Crystal	Symmetry	System	measured	Method	Remark	Calculated VBM–CBM gap [eV]
BaPdO3	P63mc	-	-	r2SCAN+rVV10	-	1.89
tetragonal RaSr<sub>2</sub>F<sub>6</sub>(100) surface	I4/mmm	4.2 Å thick	-	DFT-PBEsol	-	5.69
orthorhombic ZnTiO<sub>3</sub>	Cmc2<sub>1</sub>	-	ZnTiO3 (R-3): band gap 3.1 eV	r2SCAN+rVV10	-	2.77
orthorhombic Sc<sub>2</sub>In<sub>2</sub>GaN<sub>5</sub>(010) surface	Immm	6.8 Å thick	-	hybrid DFT (HSE06)	-	1.58
Mg3N2	R-3c	(11-20) surface, 10.8 Å film	bulk Mg3N2 (Ia-3): band gap 2.8 eV	sX-LDA	-	0.99
YCr2O6	P-31m	(10-11) surface, 12.7 Å film	-	DFT (r2SCAN)	-	0.17
orthorhombic Ti<sub>2</sub>NbMo<sub>3</sub>(010) surface	Amm2	6.5 Å thick	-	HISS	-	0.00
Fe4Co3PtNi2	P4mm	(110) surface, 8.0 Å film	-	hybrid DFT (HSE06)	-	0.00
Pd5Au4Bi	P4/mmm	(110) surface, 7.1 Å film	-	HISS	-	0.00
rhombohedral Cs<sub>4</sub>BeP<sub>2</sub>(10-10) surface	R-3m	8.6 Å thick	-	DFT (r2SCAN)	doubtful: two programs disagree under PBEsol	0.44
WSnS4	Pmmn	sheet, 1 layer	-	hybrid DFT (HSE06)	-	0.00
hexagonal Hf<sub>6</sub>CuAs<sub>2</sub>(10-10) surface	P-62m	12.7 Å thick	-	hybrid DFT (HSE06)	-	0.00